First-principles data

We ran DFT-PBEsol on TiTa3Si2 [Fmm2] (+0.5% biaxial strain in the (001) plane) and found that its volume is 15.7 Å³/atom. We ran DFT-r2SCAN on BaSrPd4Sn4 [P-1, #2] and found that its volume is 24.6 Å³/atom. We ran r²SCAN-L on ZrCoAl5 [P4/mmm, #123] and found that its volume is 15.8 Å³/atom. When CsAuF4 (cesium tetrafluoroaurate) [Immm, #71] is calculated with SevenNet-0 (machine-learned potential), the volume is 20.7 Å³/atom. When MgScNO [P4/mmm, #123] (+1.2% uniaxial strain parallel to [001]) is calculated with SCAN, the volume is 10.6 Å³/atom. When AlB4P5 [R3m] is calculated with GFN1-xTB (tight binding), the volume is 13.7 Å³/atom. When CdMg2SO2 [Cm, #8] is calculated with MACE-MPA-0 (machine-learned potential), the volume is 16.6 Å³/atom. We ran HISS on CaGa2Se2Te2 [Cccm, #66] and found that its volume is 28.7 Å³/atom. We ran r²SCAN+D3(BJ)-ATM on CaTiF6 (calcium hexafluorotitanate) [Fm-3m, #225] (+2% uniaxial strain parallel to [110]) and found that its volume is 17.4 Å³/atom. Experimentally, unstrained CaTiF6 (R-3m) has a volume of 16.99 Å³/atom (diffraction). When Ba2ZnAl7 [P-4m2, #115] is calculated with DFT-r2SCAN, the volume is 23.4 Å³/atom. When NaAlSe2 [C2/c] (+1.6% biaxial strain in the (001) plane) is calculated with DFT-HSE06, the volume is 26.3 Å³/atom. We ran AM05 on TiCuZnAl [F-43m, #216] and found that its volume is 13.9 Å³/atom. When Tl4Bi [P-3m1, #164] is calculated with HISS, the volume is 30.2 Å³/atom. We ran SevenNet-0 (machine-learned potential) on ScHfSnN [P-6m2, #187] and found that its volume is 17.1 Å³/atom. When SrC2-II [C2/c] is calculated with PET-MAD-S 1.6 (machine-learned potential), the volume is 19.3 Å³/atom. Measurements on SrC2 (C2/c) find a volume of 19.25 Å³/atom (diffraction). We ran DFT (LDA) on Be2SnGeP2As2 [C2, #5] and found that its volume is 19.2 Å³/atom.